Within HSEsol, kyanite (Al2SiO5) [P-1] is found to have a calculated maximum gap around the Fermi energy of 7.626 eV and a calculated HOMO-LUMO gap of 7.626 eV. As measured, it has a band gap of 9.4 eV (kyanite, 300 K, normal-incidence specular reflectance).

The neutral F_i defect in orthorhombic ordered Sn0.5Ge0.5O2 [Cmmm, orthorhombic] (24-atom supercell) was studied in HSE06@PBE, where its calculated maximum gap around the Fermi energy equals 2.711 eV, its calculated HOMO-LUMO gap equals 2.711 eV, its M_tot per cell equals 1 μB and its maximum site-projected spin moment equals 0.430 μB.

Within DFT (LDA), Mg substituting for Zn (next to 3 S and 1 Se) in Zn2SSe [R3m] (1 in 14) is found to have a calculated maximum gap around the Fermi energy of 1.318 eV and a calculated HOMO-LUMO gap of 1.318 eV.

WSSe [P-6m2] was studied in r²SCAN+D3(BJ), where its calculated maximum gap around the Fermi energy equals 0.811 eV and its calculated HOMO-LUMO gap equals 0.811 eV. As measured, WSSe (P3m1) has an optical gap of 1.84 eV (film, 1 layer, photoluminescence band centre).